compound & symmetry & functional & remark & result & expt. \\
\hline
monoclinic Ga$_3$O$_4$ & P2/m, no. 10 & r²SCAN & - & computed minimum direct energy gap 3.16 eV & - \\
orthorhombic In$_2$O$_6$SnTa$_2$ & Cmcm, no. 63 & r²SCAN+rVV10 & - & volume 16.3 A^3/atom & - \\
pyrochlore O$_7$Rh$_2$Y$_2$ & - & revTPSS & - & crystal density 6.32 g/cm^3; DOS at E$_F$ 0.31 per eV per atom & - \\
tetragonal Ag$_2$As$_2$O$_{12}$SiThZn$_2$ & I4$_1$/acd, no. 142 & r²SCAN & - & compression modulus 131 GPa & - \\
monoclinic Ba$_2$KNb$_2$O$_{12}$RbTi$_2$ & Pm, no. 6 & r²SCAN & without LO-TO splitting & highest phonon wavenumber at q = 0 (without LO–TO splitting) 832 1/cm & - \\
Cu3Pa7O19 & P63/m & r²SCAN+U & - & formation energy -3.40 eV/atom & - \\
trigonal InKO$_8$W$_2$ & P$\bar{3}$m1, no. 164 & r²SCAN & - & crystal density 5.05 g/cm^3; energy relative to competing phases 34 meV per atom; cohesion energy 5.74 eV/atom & - \\
orthorhombic O$_4$SbTa & Pna2$_1$, no. 33 & HSE06 & - & computed energy band gap 4.21 eV & band gap 3.7 eV (powder, diffuse reflectance) \\